Task: estimate the HSE06+D3(BJ) result for trigonal ZrNb3S8 [P-3m1].
Answer: density of electronic states g(E) within roughly 0.4 eV on either side of the Fermi level 0.352 states/eV per atom, GH 47.02 GPa, VRH Young's modulus 110.8 GPa, single-crystal elastic constant C11 192.2 GPa, single-crystal elastic constant C12 34.01 GPa and single-crystal elastic constant C13 11.70 GPa

When unstrained Mn3N2 (I4/mmm) is measured, the ordered moment is 3.4 μB (for Mn, 11 K, neutron powder diffraction).
Task: estimate the GGA-PBEsol result for eta-manganese(II) nitride (+3% (001) biaxial strain, out-of-plane dimension fixed).
Answer: density of electronic states g(E) within roughly 0.4 eV on either side of the Fermi level 0.587 states/eV per atom, highest Γ-point phonon frequency of the simulation cell 661.5 cm-1, maximum atom-resolved spin moment 2.690 μB, energy relative to the unstrained structure 20.56 meV atom⁻¹ and average of the two in-plane principal stresses (tension taken as positive) 10.11 GPa

Q: What does AM05 give for orthorhombic Fe2SnSi [Immm]?
A: The density of electronic states g(E) within roughly 0.4 eV on either side of the Fermi level is 0.720 states/eV per atom.

Q: What does HISS give for monoclinic Zr6ScGa2P3 [C2/m]?
A: The density of electronic states g(E) within roughly 0.4 eV on either side of the Fermi level is 0.576 states/eV per atom.

Q: What does HSE06 give for orthorhombic La3YC8 [Immm]?
A: The density of electronic states g(E) within roughly 0.4 eV on either side of the Fermi level is 0.271 states/eV per atom, the GH is 41.18 GPa, the VRH Young's modulus is 108.9 GPa, the highest Γ-point phonon frequency of the simulation cell is 1736 cm-1, the enthalpy of mixing ΔH_mix from the I4/mmm end members YC2 and LaC2 is 25.27 meV atom⁻¹ and the Poisson's ratio (Voigt–Reuss–Hill average) is 0.322.

Q: What does r²SCAN give for cubic YSn3As4 [Pm-3m] (remark: doubtful)?
A: The density of electronic states g(E) within roughly 0.4 eV on either side of the Fermi level is 0.290 states/eV per atom.

Task: estimate the LDA result for orthorhombic ZrHfTiO [Immm].
Answer: density of electronic states g(E) within roughly 0.4 eV on either side of the Fermi level 0.591 states/eV per atom

Task: estimate the GGA-PBEsol result for rhombohedral Gd2Ir3Ga [R-3m].
Answer: density of electronic states g(E) within roughly 0.4 eV on either side of the Fermi level 0.643 states/eV per atom, spin polarization ratio near the Fermi energy -1.99 %, highest Γ-point phonon frequency of the simulation cell 276.5 cm-1 and maximum atom-resolved spin moment 6.985 μB

Task: estimate the HSE06 result for SrRuFeGe2 [F222].
Answer: density of electronic states g(E) within roughly 0.4 eV on either side of the Fermi level 0.286 states/eV per atom, spin polarization ratio near the Fermi energy 20.38 % and maximum atom-resolved spin moment 3.067 μB

Q: What does vdW-DF-cx give for orthorhombic Ta3P5 [Cmcm] ((010) in-plane biaxial strain of +3%)?
A: The density of electronic states g(E) within roughly 0.4 eV on either side of the Fermi level is 0.508 states/eV per atom.

Task: estimate the N12 result for monoclinic Sn5Ge4Si3 [Cm].
Answer: density of electronic states g(E) within roughly 0.4 eV on either side of the Fermi level 0.176 states/eV per atom

Q: What does optB88-vdW+U give for orthorhombic MgOsO4 [Pnc2]?
A: The density of electronic states g(E) within roughly 0.4 eV on either side of the Fermi level is 0.557 states/eV per atom.

Q: What does LDA give for CaLa2Pd3 [P4/mmm]?
A: The density of electronic states g(E) within roughly 0.4 eV on either side of the Fermi level is 0.632 states/eV per atom.

Task: estimate the r²SCAN+SOC result for CaYIr3Rh [R3m].
Answer: density of electronic states g(E) within roughly 0.4 eV on either side of the Fermi level 0.748 states/eV per atom and enthalpy of mixing ΔH_mix from the F-43m end members CaYIr4 and CaYRh4 -9.842 meV atom⁻¹

Q: What does N12 give for tetragonal Sc2Au2CuAg [I4/mmm]?
A: The density of electronic states g(E) within roughly 0.4 eV on either side of the Fermi level is 0.398 states/eV per atom and the highest Γ-point phonon frequency of the simulation cell is 242.2 cm-1.

Task: estimate the r²SCAN result for monoclinic Ni5PdB6 [Cm].
Answer: density of electronic states g(E) within roughly 0.4 eV on either side of the Fermi level 0.275 states/eV per atom

Q: What does vdW-DF2 give for triclinic ZrSnSe4 [P-1]?
A: The density of electronic states g(E) within roughly 0.4 eV on either side of the Fermi level is 0.490 states/eV per atom.

Q: What does mBEEF give for trigonal In3N2P [P3m1] (uniaxial strain ∥ [11-20]: +3%)?
A: The density of electronic states g(E) within roughly 0.4 eV on either side of the Fermi level is 0.061 states/eV per atom.

As measured, FePt3 (Pm-3m) has an ordered moment of 3.3 μB (Cu3Au type, for Fe, atomically ordered, neutron diffraction).
Task: estimate the r²SCAN result for L12 FePt3 [Pm-3m] (remark: not the ground state).
Answer: density of electronic states g(E) within roughly 0.4 eV on either side of the Fermi level 0.796 states/eV per atom, spin polarization ratio near the Fermi energy -31.78 % and maximum atom-resolved spin moment 3.579 μB

Q: What does SOGGA11 give for orthorhombic FeIn [Cmmm]?
A: The density of electronic states g(E) within roughly 0.4 eV on either side of the Fermi level is 0.866 states/eV per atom, the spin polarization ratio near the Fermi energy is -45.76 % and the maximum atom-resolved spin moment is 2.102 μB.

Q: What does N12 give for monoclinic Ga4Al2N4SbP [Cm]?
A: The density of electronic states g(E) within roughly 0.4 eV on either side of the Fermi level is 0.156 states/eV per atom.

Q: What does r²SCAN give for monoclinic CoNi2Fe3 [C2/m] (remark: doubtful: it relaxed to a cell whose proportions differ from the given one's by over 8%)?
A: The density of electronic states g(E) within roughly 0.4 eV on either side of the Fermi level is 0.750 states/eV per atom, the spin polarization ratio near the Fermi energy is -65.07 %, the GH is 62.31 GPa, the VRH Young's modulus is 167.8 GPa, the highest Γ-point phonon frequency of the simulation cell is 291.3 cm-1 and the maximum atom-resolved spin moment is 3.051 μB.

Task: estimate the rMS-RPBEl result for rock-salt cadmium selenide.
Answer: density of electronic states g(E) within roughly 0.4 eV on either side of the Fermi level 0.362 states/eV per atom

Task: estimate the GGA-PBEsol result for tetragonal Co2Pt3Cu [P4/mmm].
Answer: density of electronic states g(E) within roughly 0.4 eV on either side of the Fermi level 0.978 states/eV per atom, spin polarization ratio near the Fermi energy -44.46 % and maximum atom-resolved spin moment 1.926 μB